compound  symmetry  system  expt.  functional  remark  result
21R-carborundum  -  -0.5% strain applied along the [0001] axis  unstrained SiC (21R, R3m): a = 3.073, c = 52.78 Å; unstrained SiC (4H, P63mc): density = 3.2 g/cm³  PBEsol  -  lattice constant a 3.082 Å; lattice constant c 52.63 Å; density 3.229 g/cm³; mean distance to the nearest neighbour 1.883 Å; shortest distance from Si to its first shell of neighbours 1.882 Å; longest distance from Si to its first shell of neighbours 1.888 Å
monoclinic scandium indium aluminum nitride Sc₃In₂AlN₆  No. 12  -  -  PBE  doubtful  hole mass (harmonic mean over directions) 0.668 m_e
Hf4ZrCN4  Imm2  -1.6% biaxial strain in the (001) plane  -  r²SCAN  -  longest distance from C to its first shell of neighbours 2.288 Å; strain normal to the (001) plane 1.052 %
trigonal tungsten molybdenum nitride WMo₇N₈  No. 156  -  -  PET-OMat-S (machine-learned potential)  -  lowest optical phonon at the zone centre (negative if imaginary) -72.74 cm⁻¹
Bi2Al4O9  Pbam  -  a = 7.72, b = 8.108, c = 5.703 Å (rotating-crystal X-ray diffraction, on the paper's own axes), density = 6220 kg/m³, or 6.22 g/cm³  PBEsol  -  lattice constant a 7.692 Å; lattice constant b 8.151 Å; lattice constant c 5.709 Å; density 6.215 g/cm³; mean distance to the nearest neighbour 1.858 Å; shortest distance from Al to its first shell of neighbours 1.746 Å
CsCl-type TaMo  -  -  -  PBEsol  -  volume 16.3 Å³ per atom
orthorhombic zirconium tin sulfide ZrSnS₄  No. 65  -  -  PBEsol  -  lowest optical phonon at the zone centre (negative if imaginary) -61.00 cm⁻¹
cubic Sn₄GeC₃  No. 215  -  -  PET-MAD-S 1.6 (machine-learned potential)  -  shear modulus (Hill average) 51.78 GPa; Young's modulus (Hill average) 132.5 GPa; elastic constant C11 147.8 GPa; elastic constant C12 76.70 GPa; elastic constant C44 66.62 GPa; Poisson's ratio (Hill average) 0.280
TaVO5  P21/m  +6.75% shear strain between [100] and [010]  -  PBEsol  -  mean distance to the nearest neighbour 1.791 Å; shortest distance from Ta to its first shell of neighbours 1.882 Å; longest distance from Ta to its first shell of neighbours 2.219 Å
orthorhombic AuCuSn₈ intermetallic  No. 21  (001) in-plane biaxial strain of -0.5%  -  optB88-vdW  -  computed band gap 0.00 eV
tetragonal MnFe₅Ni₆ intermetallic  No. 123  -  -  MACE-MPA-0 (machine-learned potential)  -  formation energy -0.04 eV per atom
tetragonal GeSnO₄  No. 109  -  -  PBE  -  formation energy -1.58 eV per atom